Calculations on YScIn2N4 (Pmmm) (+2% strain applied along the [001] axis) with PBEsol yield a ΔE vs. the undeformed cell of 4.405 meV/atom and a uniaxial stress (tension positive) of 5.682 GPa. Calculations on Ta2NbMoC3 (R3m) (under an applied pressure of 10 GPa) with PBE yield a V/N of 11.8 Å³ per atom. Calculations on IrCo7 (P-6m2) with PBE yield a magnetization M of 1.43 μB/atom. Calculations on Pb4CdS4Se (Cm) with WC (remark: doubtful: it includes the strain energy of another functional's geometry) yield a formation energy from the elements of -0.54 eV atom⁻¹. Experimentally, Se (P21/c) at ambient pressure has a volume of 30.13 Å³/atom (diffraction). Calculations on Se (elemental selenium) (C2/m) (under an applied pressure of 4 GPa) with PBEsol yield a V/N of 20.7 Å³ per atom. Calculations on BaSrTi2O6 (Fm-3m) (+0.5% uniaxial strain along [110]) with r2SCAN (remark: doubtful) yield a hole effective mass mh* harmonically averaged over directions of 1.171 m_e. Calculations on ScIn2GaN4 (P3m1) (at 7.5 GPa) with GW (G₀W₀@PBE) yield a theoretical direct band gap of 1.644 eV. With r2SCAN, we obtain for ZrNb2N3 (Immm) ((100) in-plane biaxial strain of -1.2%) a D(E) averaged from about 0.2 eV below to about 0.2 eV above EF of 0.372 states/eV per atom. Calculations on ZnHfO3 (R3c) ((11-20) in-plane biaxial strain of +2%) with SevenNet-l3i5 (machine-learned potential) yield a V/N of 12.2 Å³ per atom. With PBEsol, we obtain for HfTaZr2Si4 (Pmmm) a D(E) averaged from about 0.2 eV below to about 0.2 eV above EF of 0.510 states/eV per atom. With PBEsol, we obtain for Cu2CdSnO4 (P-3m1) ((10-10) in-plane biaxial strain of -0.5%) a theoretical band-gap energy of 0.00 eV. Calculations on SnSi4C5 (Cm) (+0.5% strain applied along the [010] axis) with optB88-vdW yield a theoretical direct band gap of 1.513 eV.